Computed values

With BEEF-vdW, we obtain for Zr2CN (space group P63/mmc) a volume per atom of 13 Å³ per atom.
With DFT-r2SCAN, we obtain for BaCa3Te4 (space group P4/mmm) a volume per atom of 36 Å³ per atom.
With DFT-PBEsol, we obtain for Sc2InAlN4 (space group Pm) a volume per atom of 13 Å³ per atom.
Calculations on Rb3ClBr2 (space group P-3m1) with DFT-r2SCAN yield a volume per atom of 40 Å³ per atom.
With HISS+SOC, we obtain for Ag2Te2S (space group C2/m) a volume per atom of 28 Å³ per atom.
Calculations on Cu2ZnSiS2Te2 (space group C2) with DFT-HSE06 yield a volume per atom of 22 Å³ per atom.
Calculations on MgCd3S4 (space group C2/m) with DFT-PBEsol yield a volume per atom of 19 Å³ per atom.
Calculations on InGa3N2As2 (space group R3m) with DFT-PBEsol yield a volume per atom of 18 Å³ per atom.
Calculations on CsRbAgSb (space group P21/m) with r2SCAN+rVV10 yield a volume per atom of 39 Å³ per atom.
With DFT-r2SCAN, we obtain for NaNbSe3 (space group R-3) a volume per atom of 26 Å³ per atom.
With DFT-PBEsol, we obtain for CsInBr2 (space group R-3m) a volume per atom of 40 Å³ per atom.
Measurements on CsPbCO3F (P-6m2) find a volume of 18.35 Å³/atom (293 K, diffraction). With DFT-r2SCAN, we obtain for CsPbCO3F (space group P-6m2) a volume per atom of 18 Å³ per atom.
Experiment gives unstrained AuSn (P63/mmc) a volume of 22.35 Å³/atom (diffraction). Calculations on yuanjiangite (AuSn) (+1% uniaxial strain along [0001]) with GAM yield a volume per atom of 26 Å³ per atom.
Calculations on Ti6Mn3TlIn2 (space group Cmmm) with DFT (LDA) yield a volume per atom of 15 Å³ per atom.
With TM, we obtain for zinc-blende MgSe (space group F-43m) a volume per atom of 26 Å³ per atom.
With DFT-PBEsol, we obtain for RbLuTe2 (space group P63/mmc) a volume per atom of 35 Å³ per atom.
Calculations on CdHg2ZnTeS3 (space group Cm) with DFT-HSE06 yield a volume per atom of 26 Å³ per atom.
With DFT-r2SCAN, we obtain for Ag2CdSiSe2S2 (space group Pc) a volume per atom of 24 Å³ per atom.
With optB88-vdW, we obtain for CsZnTlF4 (space group I4mm) (+1% uniaxial strain along [001]) a volume per atom of 18 Å³ per atom.
Calculations on NbTi5C6 (space group P-3m1) (+1.5% uniaxial strain along [0001]) with PET-MAD-S 1.6 (machine-learned potential) yield a volume per atom of 11 Å³ per atom.
With DFT-PBEsol, we obtain for Sc3As2S (space group Immm) (at 5 GPa) a volume per atom of 18 Å³ per atom.
As measured, unstrained Sc2O3 (Ia-3) has a volume of 11.80 Å³/atom (diffraction). With DFT-PBEsol, we obtain for B-type Sc2O3 (space group C2/m) (+1.5% uniaxial strain along [001]) a volume per atom of 11 Å³ per atom.
Calculations on Cd2Zn2STeSe2 (space group Amm2) with DFT-r2SCAN yield a volume per atom of 26 Å³ per atom.
Calculations on MgYAu2Cd2 (space group P-3m1) (+1% biaxial strain in the (0001) plane) with MS-PBEl yield a volume per atom of 21 Å³ per atom.
Calculations on SrZrPd2 (space group P4/mmm) (-1% biaxial strain in the (001) plane) with DFT-r2SCAN (remark: doubtful: the k-mesh, or the interpolation on it, may be too coarse) yield a volume per atom of 22 Å³ per atom.
With DFT-r2SCAN, we obtain for Li3NbSeTe3 (space group R3m) a volume per atom of 28 Å³ per atom.
With r2SCAN+SOC, we obtain for CaPtLi2 (space group P4/mmm) a volume per atom of 19 Å³ per atom.
Calculations on Pb3SnSe4 (space group R-3m) with DFT (LDA) yield a volume per atom of 27 Å³ per atom.
With DFT-r2SCAN, we obtain for Ga2AlP3 (space group I-4m2) (+0.75% biaxial strain in the (001) plane) a volume per atom of 20 Å³ per atom.
Experiment gives unstrained LiNbO2 (P63/mmc) a volume of 9.66 Å³/atom (diffraction). Calculations on LiNbO2 (space group P63/mmc) (+1.6% biaxial strain in the (11-20) plane) with PET-OMat-S (machine-learned potential) yield a volume per atom of 10 Å³ per atom.
Calculations on In2Ga2BAs5 (space group I-4m2) (+1.5% uniaxial strain along [110]) with HISS yield a volume per atom of 23 Å³ per atom.
With DFT-r2SCAN, we obtain for MgSiPAs (space group Cc) a volume per atom of 22 Å³ per atom.